crystal & symmetry & case & lab value & theory & remark & result \\
\hline
AgAlCaLi & No. 216 & - & - & GGA-PBEsol & - & N(E) within ~0.2 eV of E$_F$ 0.565 states/eV per atom; average Fermi velocity 4.613 10⁵ m/s; Hill-averaged shear modulus G$_H$ 13.70 GPa; E$_{Hill}$ 37.49 GPa; single-crystal elastic constant C11 59.99 GPa; single-crystal elastic constant C12 41.06 GPa \\
W4S3Se5 & P3m1 & -3% biaxial strain in the (0001) plane & - & PBE+D3(BJ) & - & strain perpendicular to the (0001) plane 1.110 % \\
double perovskite strontium zinc tungstate & No. 14 & [010] axis strained uniaxially by -0.75% & - & GGA-PBEsol & doubtful & hole effective mass (harmonic mean over directions) 0.817 m_0 \\
ZnSiO$_3$ (zinc metasilicate) & No. 155 & (0001) biaxial strain, ε = +1% & unstrained ZnSiO3 (C2/c): volume 11.05 Å³/atom (diffraction) & rigid-ion Morse (force field) & - & volume per atom 9.1 Å³ per atom \\
FeNiB2 & Pmc21 & - & - & LDA & - & enthalpy of formation -0.47 eV atom⁻¹ \\
W3Re & P2/m & +2% biaxial strain in the (001) plane, other dimensions held & - & r²SCAN & - & N(E) within ~0.2 eV of E$_F$ 0.659 states/eV per atom; average Fermi velocity 6.238 10⁵ m/s \\
GeScInSe4 & I-4m2 & - & - & GGA-PBE & - & N(E) within ~0.2 eV of E$_F$ 0.228 states/eV per atom \\
Mg2TiGeO6 & R3 & - & - & vdW-DF-cx & doubtful: it includes the strain energy of another functional's geometry & enthalpy of formation -2.70 eV atom⁻¹ \\